DFT results

Q: What does DFT (r2SCAN) give for the (100) surface of Zn5S3Te2 [C2] (17.8 Å film)?
A: The VBM depth below vacuum is 5.7 eV.

Q: What does DFT (PBE) give for a neutral Ta-on-Al antisite (next to 8 Al, 3 Nb and 1 Ta) in TaNbAl6 [C2/m] (24-atom cell)?
A: The average nearest-neighbor outward relaxation at the defect site is -0.003 Å and the max. displacement of host atoms is 0.049 Å.

Q: What does DFT-LDA give for the (100) surface of Ga3Al2As5 [Imm2] (6.1 Å film)?
A: The E_vac − E_CBM is 4.9 eV.

Q: What does PBE+D3(BJ) give for CuGaI₄ [C2/m]?
A: The volume per atom is 31 Å³ per atom.
Measurements on CuGaI4 (I-4) find a volume of 35.91 Å³/atom (diffraction).

Q: What does DFT (r2SCAN) give for a V_Cu⁰ center in IrCuAl₄ [R3̄m] (24-atom supercell)?
A: The average nearest-neighbor outward relaxation at the defect site is 0.032 Å and the max. displacement of host atoms is 0.050 Å.

Q: What does LAK give for V₄MoWO₁₆ [C2]?
A: The directionally averaged hole effective mass (harmonic mean) is 1.927 m0 and the mixing enthalpy with respect to Cmm2 V₂WO₈ and Cmm2 V₂MoO₈ is 1.085 meV per atom.

Task: estimate the DFT (r2SCAN) result for the (101) surface of SrFe₂As₂ [I4/mmm] (thickness t = 11.3 Å).
Answer: electronic density of states near the Fermi level (within about 0.2 eV) 0.541 states/eV per atom, spin polarization ratio near the Fermi energy 4.73 % and maximum spin magnetic moment on a single atom 2.702 μB

Q: What does HSE06@PBE give for Cd₃MgS₂Se₂ [Cmm2]?
A: The theoretical largest Eg near the Fermi energy is 2.078 eV and the theoretical energy of the lowest unoccupied state relative to the highest occupied state is 2.078 eV.